DFT results

Mo replacing W (site 1 of 2) in Mn<sub>3</sub>WO<sub>6</sub> in R-3 (1 out of 4) was studied in PBEsol+DMFT (remark: not the ground state), where its largest persistent d-electron local moment in the paramagnet equals 4.820 μ_B and its maximum instantaneous local moment of a d shell equals 4.838 μ_B.

Within HSEsol, a neutral Ga vacancy in Ba<sub>5</sub>Au<sub>2</sub>Ga in I4/mcm (supercell of 32 atoms) is found to have a density of states within about 0.4 eV of the Fermi energy of 0.866 states/eV per atom.

Within r²SCAN+D3(BJ), AlGa<sub>5</sub>Te<sub>6</sub> in Cm is found to have an incompressibility of 25 GPa.

Cl substituting for S (3-fold site) in Mo3S4 in R-3 (1 in 16) was studied in PET-OMat-S (machine-learned potential), where its substitution energy equals -0.61 eV.

Within DFT (PBEsol), Zn replacing Pt in PtGe<sub>2</sub> in Pnnm (1 out of 8) is found to have a density of states within about 0.4 eV of the Fermi energy of 0.317 states/eV per atom.

Pt substituting for Zn in ilmenite-type ZnSiO3 in R-3 (12.5% Pt) was studied in r2SCAN meta-GGA, where its net magnetic moment of the simulation cell (spin only) equals 2 μ_B and its maximum site-projected spin moment equals 1.288 μ_B.

Within SevenNet-l3i5+D3(BJ) (machine-learned potential), Zr<sub>4</sub>SO<sub>3</sub>H<sub>4</sub>Br<sub>4</sub> in R3m is found to have an incompressibility of 36 GPa.

Within HSE06 hybrid DFT, Zr replacing Ta (site 1 of 2) in HfTi<sub>2</sub>TaN<sub>4</sub> in P3m1 (x_Zr = 16.7%) (remark: doubtful: the cell isn't fully relaxed) is found to have a density of states within about 0.4 eV of the Fermi energy of 0.271 states/eV per atom.

Within r²SCAN+SOC, Cd replacing Au in Au<sub>2</sub>Pd<sub>3</sub>Sn<sub>2</sub> in C2/m (1 out of 8) (remark: doubtful: it includes the strain energy of another functional's geometry) is found to have a substitution energy of -0.19 eV.

The (10-10) surface of NiCu2Zn3 in P-3m1 (3.5 Å film) was studied in r2SCAN meta-GGA, where its WF equals 3.97 eV.

Within DFT (PBEsol), ordered YTe<sub>0.5</sub>S<sub>0.5</sub> in R3m is found to have a lowest ω<sub>opt</sub>(Γ) (< 0 if imaginary) of 127.8 cm-1.

A film, in (110) orientation, of Sc<sub>2</sub>PtPd (around 9 angstroms thick, outermost palladium swapped out for lithium) was studied in mBEEF, where its WF equals 3.73 eV.

Within OFR2, ordered Ba<sub>0.5</sub>Ca<sub>0.5</sub>N<sub>2</sub> in C2 is found to have a density of states within about 0.4 eV of the Fermi energy of 0.487 states/eV per atom.

chalcopyrite CuGaS<sub>2</sub> was studied in HSE06 hybrid DFT, where its calculated widest band gap in the vicinity of the Fermi level equals 2.182 eV and its calculated HOMO-LUMO energy gap ΔE<sub>HL</sub> equals 2.182 eV. Experiment gives it a band gap of 2.43 eV (chalcopyrite).

Within HSE06 hybrid DFT, the (001) surface of Ti2NbPd8 in C2/m (6.0 Å film) is found to have a WF of 4.11 eV.

Ag<sub>2</sub>CdSiSeTe<sub>3</sub> (010) in Cm (film thickness 8.8 Å) was studied in r²SCAN+D3(BJ), where its E<sub>vac</sub> − E<sub>VBM</sub> equals 5.50 eV.

Sr replacing Sc (site 1 of 3) in ordered Sc<sub>0.375</sub>Ga<sub>0.125</sub>Al<sub>0.5</sub>N in Cm (1 out of 6) was studied in vdW-DF-cx, where its net magnetic moment of the simulation cell (spin only) equals 0.997 μ_B and its maximum site-projected spin moment equals 0.345 μ_B.

Within DFT (PBEsol), a neutral Sb vacancy in SrPtSb in P-6m2 (24-atom supercell, referenced to the pure elements) is found to have an E<sub>form</sub> of 3.10 eV.

Within r²SCAN+rVV10, a sheet of Mn2GeBr6 in C2/m (1 layer) is found to have a CBM effective mass of 1.31 m₀.

Within HSE06 hybrid DFT, Pd<sub>2</sub>In<sub>3</sub> (11-20) in P-3m1 (film thickness 6.8 Å) (remark: doubtful: it includes the strain energy of another functional's geometry) is found to have a surface energy per unit area of 0.89 J m⁻².

Within PET-MAD-S 1.6 (machine-learned potential), As replacing Sn in stannite-type Cu<sub>2</sub>ZnSnS<sub>4</sub> (1 out of 4) is found to have a substitution energy of 1.58 eV.

Within HSE06 hybrid DFT, Cd replacing Ga in ScPtGa in P31m (1 out of 9) is found to have a substitution energy of 1.05 eV.

SrMgAu<sub>2</sub>Ga<sub>2</sub> (10-10) in P-3m1 (film thickness 15.4 Å) was studied in TM, where its density of states within about 0.2 eV of the Fermi energy equals 0.479 states/eV per atom.

Nb<sub>3</sub>VN<sub>4</sub> (11-20) in P3m1 (film thickness 4.7 Å) was studied in DFT (PBEsol), where its density of states within about 0.2 eV of the Fermi energy equals 0.384 states/eV per atom.

Within PET-MAD-S 1.6 (machine-learned potential), Zn4STe3 in I-42m is found to have an incompressibility of 52 GPa.

CaIrGaAl (11-20) in R3m (film thickness 17.1 Å) was studied in r2SCAN meta-GGA, where its mean nearest-neighbour distance equals 2.603 Å, its geometric slab thickness excluding atomic radii equals 15.13 Å and its minimum atomic pair distance r<sub>min</sub> equals 2.406 Å.

TiSiC<sub>2</sub> (110) in Pmc2<sub>1</sub> (film thickness 11.4 Å) was studied in TASK, where its calculated energy gap equals 1.38 eV.

The (001) surface of ScZrCoSi2 in C2/m (8.2 Å film) was studied in r2SCAN meta-GGA, where its mean nearest-neighbour distance equals 2.461 Å, its geometric slab thickness excluding atomic radii equals 6.323 Å and its minimum atomic pair distance r<sub>min</sub> equals 2.248 Å.

SnGe<sub>5</sub>Se<sub>12</sub> in C2 was studied in r2SCAN meta-GGA (remark: doubtful), where its m<sub>h</sub>* (harmonic average over directions) equals 2.216 m₀.

HfV<sub>3</sub>In<sub>2</sub>C<sub>2</sub> (11-20) in P3m1 (film thickness 6.1 Å) was studied in r2SCAN meta-GGA, where its surface energy per unit area equals 2.14 J m⁻².

Bi substituting for Pb (site 2 of 2) in Pb6Se5 in C2/m (1 in 18) was studied in vdW-DF-cx (remark: doubtful: the cells may differ in a second way, such as a distortion that only some of them made, so their differences needn't come from the stated change), where its density of states within about 0.4 eV of the Fermi energy equals 0.246 states/eV per atom.

Within SevenNet-l3i5 (machine-learned potential), a neutral Pt-on-Co antisite in TiCoPtAl in R3m (32-atom cell, from the pure elements) is found to have an E<sub>form</sub> of -0.45 eV.